Calculated properties

At the SevenNet-0 (machine-learned potential) level, zircon gadolinium vanadate (-1% biaxial strain in the (001) plane) shows a volume per atom of 14.1 Å3/atom. Experiment gives unstrained GdVO4 (I41/amd) a volume of 13.63 Å³/atom (diffraction).
At the PET-OMat-S (machine-learned potential) level, TiRuIrAl (P4mm) (-1% uniaxial strain along [110]) shows a volume per atom of 14.2 Å3/atom.
According to SevenNet-0 (machine-learned potential), W5Ge3 (P63/mcm) (-1% biaxial strain in the (10-10) plane) has a volume per atom of 15.6 Å3/atom.
At the SevenNet-l3i5 (machine-learned potential) level, AuCd2 (Fm-3m) shows a volume per atom of 24.4 Å3/atom.
According to SevenNet-0 (machine-learned potential), EuFe2PAs (I4mm) (-2.4% uniaxial strain along [100]) has a volume per atom of 16.2 Å3/atom.
At the PET-OMat-S (machine-learned potential) level, Ga6NP5 (C222) (+2.4% biaxial strain in the (001) plane) shows a volume per atom of 19.6 Å3/atom.
At the optB88-vdW level, zirconium nitride (P63/mmc) (+1.6% biaxial strain in the (0001) plane) shows a volume per atom of 12.5 Å3/atom. When unstrained ZrN (Fm-3m) is measured, the volume is 11.99 Å³/atom (diffraction).
At the AM05 level, InGaAlSb3 (P3m1) shows a volume per atom of 30.9 Å3/atom.
According to DFT-r2SCAN, strontium disilicide (P6/mmm) has a volume per atom of 22.9 Å3/atom. In the lab, SrSi2 (P4132) shows a volume of 23.26 Å³/atom (diffraction).
According to MACE-MPA-0 (machine-learned potential), LiSbS2 (P4/mmm) has a volume per atom of 20.0 Å3/atom.
At the PET-MAD-S 1.6 (machine-learned potential) level, thiospinel CoNi2S4 shows a volume per atom of 14.5 Å3/atom.
At the DFT-r2SCAN level, CaCdO2 (P4/mmm) shows a volume per atom of 14.3 Å3/atom.
According to PET-OMat-S (machine-learned potential), ZrWGe2 (P-6m2) has a volume per atom of 18.8 Å3/atom.
According to PET-OMAD-S (machine-learned potential), 2H-copper scandium oxide (P63/mmc) has a volume per atom of 12.5 Å3/atom. In experiments on CuScO2 (P63/mmc), the volume is 12.78 Å³/atom (11 K, diffraction).
According to PBE+D3(BJ), Hg2AsBr (R-3m) has a volume per atom of 25.4 Å3/atom.
According to DFT-PBE, Pb3HfTi2O9 (P4mm) has a volume per atom of 14.3 Å3/atom.
At the PBEsol+D3(BJ) level, zinc selenide (P4/nmm) shows a volume per atom of 19.9 Å3/atom. Experimentally, ZnSe (F-43m) has a volume of 22.76 Å³/atom (diffraction).
According to PET-OMat-S (machine-learned potential), ScPb2SbO6 (I4/mmm) has a volume per atom of 13.7 Å3/atom.
At the PBE+D3(BJ) level, MoN (I4/mmm) shows a volume per atom of 11.4 Å3/atom. In experiments on MoN (P63mc), the volume is 10.01 Å³/atom (diffraction).
At the DFT-PBEsol level, GaLuO3 (R-3) shows a volume per atom of 11.5 Å3/atom.
According to DFT-PBE, TiTa2Nb2N5 (R3m) has a volume per atom of 10.6 Å3/atom.
At the DFT (LDA) level, GeSi3C3Sn (P3m1) (+1.2% biaxial strain in the (11-20) plane) shows a volume per atom of 13.7 Å3/atom.
According to DFT (LDA), PdPtI4 (Pc) has a volume per atom of 28.8 Å3/atom.
At the MACE-MPA-0 (machine-learned potential) level, Cr2MoCN2 (Amm2) shows a volume per atom of 8.8 Å3/atom.
At the DFT (LDA) level, h-tungsten trioxide (P6/mmm) (at 1.5 GPa) shows a volume per atom of 14.6 Å3/atom. As measured, WO3 (P6/mmm) at ambient pressure has a volume of 14.99 Å³/atom (diffraction).
According to GFN1-xTB (tight binding), Co2PtNiSi4 (Pm) (-1.2% uniaxial strain along [010]) (remark: doubtful: it relaxed to a cell whose proportions differ from the given one's by over 8%) has a volume per atom of 13.6 Å3/atom.
According to DFT-r2SCAN, sodium (P63/mmc) has a volume per atom of 37.6 Å3/atom. In experiments on it, the volume is 37.81 Å³/atom (5 K, diffraction).
At the DFT-PBE level, PbCuOS (Pmmm) shows a volume per atom of 18.3 Å3/atom.
At the DFT-r2SCAN level, ScGaAl2Se6 (R3) shows a volume per atom of 21.8 Å3/atom.
According to vdW-DF, ZrTe2 (P-3m1) has a volume per atom of 34.0 Å3/atom.
At the SevenNet-l3i5 (machine-learned potential) level, CoNi2Pd (P2/m) shows a volume per atom of 12.2 Å3/atom.
At the DFT (LDA) level, rhombohedral perovskite potassium niobate shows a volume per atom of 12.8 Å3/atom. As measured, KNbO3 (P4mm) has a volume of 12.98 Å³/atom (diffraction).